With DFT-r2SCAN, we obtain for ScAgCrO₄ in Imma a net magnetic moment of 0.29 μB per atom.
With DFT-PBEsol, we obtain for rutile-type WO₂ a volume of 10.9 Å³ per atom. Measurements on WO2 (P21/c) find a volume of 11.09 Å³/atom (diffraction).
Calculations on ordered Hf₁.₅Zr₀.₅N in Cc with r2SCAN+D3(BJ)-ATM yield a density of states within about 0.4 eV of the Fermi level of 0.404 states/eV per atom.
Calculations on Li6NAs in P-6m2 with DFT-PBEsol yield a formation energy of -0.44 eV per atom.
With DFT-PBEsol, we obtain for InAlS₃ in R3̄c a formation energy of -0.74 eV per atom.
With DFT-PBE, we obtain for CrTiZrN₃ in Imm2 ((001) biaxial strain, ε = -2%) a volume of 10.1 Å³ per atom.
With r2SCAN+rVV10, we obtain for TiSnSe₄ in P3m1 (remark: without LO-TO splitting) a highest zone-center phonon frequency of 280 cm⁻¹.
Calculations on PtRu3 in R-3m (-4.5% uniaxial strain along [1-100]) with DFT-PBEsol yield a lattice constant c of 26.68 Å, a density of 15.35 g/cm³, a mean distance to the nearest neighbour of 2.606 Å, a shortest distance from Pt to its first shell of neighbours of 2.606 Å, a longest distance from Pt to its first shell of neighbours of 2.771 Å and a mean transverse strain of 1.253 %.
With DFT-PBE, we obtain for Al₂B₂N₃Sb in Amm2 (under 4 GPa) a density of states within about 0.2 eV of the Fermi level of 0.166 states/eV per atom.
Calculations on ordered GaP₀.₃₇₅As₀.₆₂₅ in P2 with DFT-PBEsol yield a volume of 21.6 Å³ per atom.
With PBE+U, we obtain for GdFe₄Al in P6/mmm a lattice constant a of 8.893 Å and a lattice constant c of 3.957 Å.
With DFT-r2SCAN, we obtain for Y2Ga5BN8 in P3m1 (at 9 GPa) a calculated band gap of 1.69 eV.
Calculations on GeO₂ in I4/mmm with DFT-PBEsol yield a volume of 21.4 Å³ per atom. In the lab, GeO2 (P42/mnm) shows a volume of 9.23 Å³/atom (diffraction).
Calculations on CoNiSi₄ in R3̄m with DFT-r2SCAN (remark: doubtful: it includes the strain energy of another functional's geometry) yield a formation energy of -0.41 eV per atom.
With DFT-PBEsol, we obtain for Hf₃AuZn₂ in P3̄m1 a density of states within about 0.2 eV of the Fermi level of 0.956 states/eV per atom.
Calculations on WTiS4 in Imma (at 15 GPa) with DFT-PBEsol yield a volume of 15.1 Å³ per atom.
With PET-OMat-S (machine-learned potential), we obtain for In₂AlSb₃ in I4̄m2 ((001) biaxial strain, ε = -0.5%) an energy relative to the unstrained cell of 0.293 meV/atom and a mean in-plane stress, positive in tension of -0.277 GPa.
With MACE-MPA-0 (machine-learned potential), we obtain for Cs2PdI6 in Fm-3m a volume of 44.6 Å³ per atom.
With PBE+D3(BJ), we obtain for NbMoSe₂S₂ in P3m1 (-0.5% axial strain in the [11̄00] direction) a mean transverse strain of 0.057 %.
Calculations on hercynite (FeAl₂O₄) with DFT-PBEsol (remark: doubtful: the average over energy may be far from the value at the Fermi level itself, and can even change the other way) yield a density of states within about 0.4 eV of the Fermi level of 0.395 states/eV per atom.
With rVV10, we obtain for Ge2Au2Te5 in P3m1 a density of 8.015 g/cm³ and a mean distance to the nearest neighbour of 2.919 Å.
With DFT-r2SCAN, we obtain for Mn₅PtNi₄ in P4/mmm a density of states within about 0.2 eV of the Fermi level of 0.335 states/eV per atom, a spin polarisation near the Fermi level of -12.33 % and a largest spin moment on one atom of 3.903 μB.
With PET-OMat-S (machine-learned potential), we obtain for hcp Mn in P63/mmc (at 6 GPa) a volume of 10.4 Å³ per atom. In experiments on Mn (I-43m) at ambient pressure, the volume is 12.20 Å³/atom (diffraction).
Calculations on ordered NiGe₀.₅Si₀.₅ in Pmn2₁ ((001) biaxial strain, ε = -1.5%) with WC (remark: doubtful) yield a density of states within about 0.2 eV of the Fermi level of 0.330 states/eV per atom.
Calculations on CaZnSi₂O₆ clinopyroxene (+2.25% [100]/[010] shear strain) with DFT-r2SCAN yield a mean distance to the nearest neighbour of 1.727 Å, a shortest distance from O to its first shell of neighbours of 1.590 Å and a longest distance from O to its first shell of neighbours of 1.689 Å.
With DFT-PBEsol, we obtain for h-ScN in P6₃/mmc a shear modulus (Hill average) of 70.91 GPa, a Young's modulus (Hill average) of 186.8 GPa and a Poisson's ratio (Hill average) of 0.317.
Calculations on A-type La₂O₃ ((0001) biaxial strain, ε = -3%) with DFT-PBEsol yield a volume of 15.6 Å³ per atom. When unstrained La2O3 (Ia-3) is measured, the volume is 18.62 Å³/atom (diffraction).
Calculations on ordered Cd₀.₂Zn₀.₈S in I4̄m2 with DFT (LDA) yield a lowest optical phonon at the zone centre (negative if imaginary) of 52.25 cm⁻¹.
Calculations on ZrMoSi₄ in P2 ((010) biaxial strain, ε = +0.8%) with MACE-MPA-0 (machine-learned potential) yield an energy relative to the unstrained cell of 1.953 meV/atom and a mean in-plane stress, positive in tension of 2.579 GPa.
Calculations on In₄P₂AsSb in P4̄2m with DFT (LDA) yield a calculated band gap of 0.00 eV.
Calculations on a two-dimensional crystal of Hf₂ZrS₆ (in-plane strain: -0.75%, biaxial) with DFT-PBEsol (remark: doubtful) yield a mean electron effective mass of 0.41 electron masses.
Calculations on PbMgSSe in P4/mmm with DFT-PBE yield a density of 5.737 g/cm³, a mean distance to the nearest neighbour of 2.868 Å, a lattice constant a of 4.158 Å, a lattice constant c of 5.736 Å and a mean distance from the Mg site to its 6 nearest neighbours of 2.916 Å.